mBJ gives Li3NaH4 (Pmmm) ((100) in-plane biaxial strain of -0.75%) a calculated E_g (direct) of 5.797 eV.
revTPSS gives SbFeO3 (R3c) ((0001) in-plane biaxial strain of +1%) a largest local spin magnetic moment μ_spin of 3.770 Bohr magnetons.
PET-OMat-S (machine-learned potential) predicts that Ta5P6 (P6_3/mcm) (under uniaxial strain of +3% in the [11-20] direction) has a strain energy of 5.812 meV/atom and a stress along the uniaxial loading direction (positive for tension) of 3.704 GPa.
PBEsol gives TiVCN (R3m) (+2.4% axial strain along [0001] at fixed cross-section) a density of electronic states g(E) within roughly 0.2 eV on either side of the Fermi level of 0.417 states/eV per atom, an average band velocity magnitude at E_F of 4.217 10⁵ m/s, a strain energy of 8.751 meV/atom and a stress along the uniaxial loading direction (positive for tension) of 12.98 GPa.
r2SCAN+rVV10 predicts that Sr2BiTaO6 (Pmm2) has a CBM effective mass of 2.48 m0.
In experiments on TaC (Fm-3m), the volume is 11.04 Å³/atom (diffraction). PBEsol gives tantalum carbide (P-62m) a mean atomic volume of 11.9 Å³/atom.
PBE0 predicts that Sc4CdTe7 (P-3m1) (using the GeSc4Te7 cell parameters) has a calculated E_g (direct) of 2.630 eV.
r2SCAN+rVV10 gives Mn2STe (Pm) (under uniaxial strain of +1.5% in the [100] direction) a total magnetic moment per atom of 0.00 Bohr magnetons per atom.